intermetallic Zr₃Rh₂PdAl₃ in P6̄2m by BLYP => density of states within about 0.2 eV of the Fermi level 0.555 states/eV per atom
Ga₃AlPSb₃ in R3m by PBEsol => density of states within about 0.2 eV of the Fermi level 0.044 states/eV per atom, shear modulus (Hill average) 31.65 GPa, Young's modulus (Hill average) 80.09 GPa, elastic constant C11 101.6 GPa, elastic constant C12 36.59 GPa, elastic constant C13 30.05 GPa
intermetallic HfZrCo₄ in F4̄3m by PBEsol => density of states within about 0.2 eV of the Fermi level 1.286 states/eV per atom, shear modulus (Hill average) 103.0 GPa, Young's modulus (Hill average) 266.1 GPa, elastic constant C11 325.8 GPa, elastic constant C12 157.7 GPa, elastic constant C44 117.9 GPa
In₂GaAs₂Sb in P3m1 by r²SCAN => density of states within about 0.2 eV of the Fermi level 0.047 states/eV per atom
MgPd₂As (magnesium palladium arsenide) in Fm3̄m, lattice fixed to that of MgPd₂Sb by LDA => density of states within about 0.2 eV of the Fermi level 0.379 states/eV per atom, mean Fermi velocity 5.578 10⁵ m/s
HfW₂C₂ (hafnium tungsten carbide) in R3̄m by r2SCAN-L => density of states within about 0.2 eV of the Fermi level 0.438 states/eV per atom
Au3In in P4/mmm by HSE06 => density of states within about 0.2 eV of the Fermi level 0.317 states/eV per atom, mean Fermi velocity 11.64 10⁵ m/s
intermetallic Cu₂Al₅ in C2/m by HSE06 => density of states within about 0.2 eV of the Fermi level 0.286 states/eV per atom
intermetallic Ti₆AgSn in P6̄m2 by MS1 (remark: doubtful: the average over energy may be far from the value at the Fermi level itself, and can even change the other way) => density of states within about 0.2 eV of the Fermi level 1.129 states/eV per atom
intermetallic Ir₄Cu₃ in R3, under 10 GPa pressure by HSE06 => density of states within about 0.2 eV of the Fermi level 0.643 states/eV per atom
CdSn4Te5 in I4 by PBEsol => density of states within about 0.2 eV of the Fermi level 0.104 states/eV per atom, shear modulus (Hill average) 24.13 GPa, Young's modulus (Hill average) 62.01 GPa, elastic constant C11 104.8 GPa, elastic constant C12 32.60 GPa, elastic constant C13 8.92 GPa
ScNiSi (scandium nickel silicide) in P6̄2m by HSE06 => density of states within about 0.2 eV of the Fermi level 0.259 states/eV per atom
Mo₂SiGe in Cmmm by PBEsol => density of states within about 0.2 eV of the Fermi level 0.812 states/eV per atom, mean Fermi velocity 5.404 10⁵ m/s, shear modulus (Hill average) 58.46 GPa, Young's modulus (Hill average) 159.8 GPa, Poisson's ratio (Hill average) 0.367, longitudinal speed of sound in a polycrystal 5.793 km/s
Nb₂Si (niobium silicide) in P6̄2m by PBEsol => density of states within about 0.2 eV of the Fermi level 0.911 states/eV per atom
ZrNiSi₂ (zirconium nickel silicide) in P4/nmm by LDA => density of states within about 0.2 eV of the Fermi level 0.620 states/eV per atom
B19 MoIr in Pmma, -3% uniaxial strain along [001] by MVS => density of states within about 0.2 eV of the Fermi level 0.625 states/eV per atom, mean Fermi velocity 6.287 10⁵ m/s
intermetallic TiWCr₂ in Fm3̄m by PBEsol => density of states within about 0.2 eV of the Fermi level 1.012 states/eV per atom, mean Fermi velocity 4.325 10⁵ m/s, shear modulus (Hill average) 72.39 GPa, Young's modulus (Hill average) 197.3 GPa, elastic constant C11 393.1 GPa, elastic constant C12 164.1 GPa
CsKSbF₆ in P3m1, lattice fixed to that of CsKBiF₆ by PBEsol => density of states within about 0.2 eV of the Fermi level 0.484 states/eV per atom
intermetallic Rh₂CuZn₃ in Cmmm by PBEsol => density of states within about 0.2 eV of the Fermi level 0.191 states/eV per atom, shear modulus (Hill average) 71.10 GPa, Young's modulus (Hill average) 188.1 GPa, Poisson's ratio (Hill average) 0.323, longitudinal speed of sound in a polycrystal 5.215 km/s, transverse speed of sound in a polycrystal 2.668 km/s
intermetallic HfRuIrGa in F4̄3m by PBEsol+SOC => density of states within about 0.2 eV of the Fermi level 0.095 states/eV per atom
intermetallic ScNiAl in P6₃/mmc by HSE06 => density of states within about 0.2 eV of the Fermi level 0.398 states/eV per atom
Co₈N (cobalt nitride) in Fm3̄m, sheared by +4.5% between the [001] and [110] axes by LDA => density of states within about 0.2 eV of the Fermi level 1.219 states/eV per atom, spin polarisation near the Fermi level -52.12 %, largest spin moment on one atom 1.822 μB, energy relative to the unstrained cell 9.353 meV/atom, shear stress 6.719 GPa
intermetallic Ta₄NiPd₅ in Cmmm by r²SCAN => density of states within about 0.2 eV of the Fermi level 0.655 states/eV per atom
NiGeN₂ in P6₃/mmc by LDA => density of states within about 0.2 eV of the Fermi level 0.317 states/eV per atom
intermetallic ScZrRuAu in P4mm by HSE12 => density of states within about 0.2 eV of the Fermi level 0.420 states/eV per atom
rock-salt TaC in Fm-3m, +0.8% biaxial strain in the (110) plane by N12 => density of states within about 0.2 eV of the Fermi level 0.308 states/eV per atom, mean Fermi velocity 9.573 10⁵ m/s, Drude plasma energy (mean over directions) 8.299 eV, resistivity times mean free path, ρλ (mean over directions) 6.977 10⁻¹⁶ Ω m², energy relative to the unstrained cell 2.764 meV/atom, mean in-plane stress, positive in tension 5.571 GPa; vs observed: unstrained TaC (Fm-3m): plasma energy 7.9 eV (fit to optical phase data)
CdI2-type HfTe₂, under 0.5 GPa pressure by rVV10 => density of states within about 0.2 eV of the Fermi level 0.272 states/eV per atom, mean Fermi velocity 4.006 10⁵ m/s
gamma''-NbNi3 in I4/mmm by OFR2 => density of states within about 0.2 eV of the Fermi level 0.415 states/eV per atom, mean Fermi velocity 4.033 10⁵ m/s
ZrGaSi (zirconium gallium silicide) in P6̄m2 by HSE06 => density of states within about 0.2 eV of the Fermi level 0.576 states/eV per atom, mean Fermi velocity 6.482 10⁵ m/s
1T-PdSe₂ in P3̄m1, -2% axial strain in the [0001] direction by LDA => density of states within about 0.2 eV of the Fermi level 0.409 states/eV per atom, mean Fermi velocity 5.883 10⁵ m/s, energy relative to the unstrained cell 1.632 meV/atom, uniaxial stress, positive in tension -1.404 GPa
Ba₂Zn₂SiPb in P6̄m2, sheared by +1.5% between the [11̄00] and [112̄0] axes by HSE06 => density of states within about 0.2 eV of the Fermi level 0.236 states/eV per atom, energy relative to the unstrained cell 0.694 meV/atom, shear stress 0.453 GPa
W₂Si (tungsten silicide) in P3̄m1 by LDA => density of states within about 0.2 eV of the Fermi level 0.632 states/eV per atom, mean Fermi velocity 6.337 10⁵ m/s